Simulation summary

| formula | space group | system | method | volume [Å³/atom] | measured |
|---|---|---|---|---|---|
| YTiRuAg | P4mm | - | vdW-DF2 | 20 | - |
| MgIrGa | I4mm | - | LDA | 15 | - |
| Pt<sub>3</sub>Cd | Cmmm | - | r2SCAN+SOC | 16 | - |
| Ruddlesden-Popper strontium orthotitanate | - | - | r2SCAN | 14 | volume = 13.58 Å³/atom (diffraction) |
| LaCu<sub>2</sub>Ga<sub>3</sub> | P6/mmm | (10-10) in-plane biaxial strain of -0.8% | PBEsol | 17 | - |
| LaCu<sub>5</sub>F<sub>8</sub> | I-4m2 | - | r2SCANh+SOC | 14 | - |
| NaSbSe<sub>2</sub> | R3m | - | WC | 26 | - |
| MgGa<sub>2</sub>HfO<sub>6</sub> | R3 | - | WC | 11 | - |
| CuGaSeTe | I2<sub>1</sub>2<sub>1</sub>2<sub>1</sub> | (100) in-plane biaxial strain of +2.4% | LDA | 24 | - |
| L12 Pd<sub>3</sub>Sn | Pm-3m | - | PET-OMAD-S (machine-learned potential) | 16 | volume = 15.61 Å³/atom (diffraction) |
| Co<sub>4</sub>RuWSi<sub>4</sub> | Cmmm | - | r2SCAN+rVV10 | 12 | - |
| Sc<sub>2</sub>AgF<sub>8</sub> | C2/m | - | PET-MAD-S 1.6 (machine-learned potential) | 13 | - |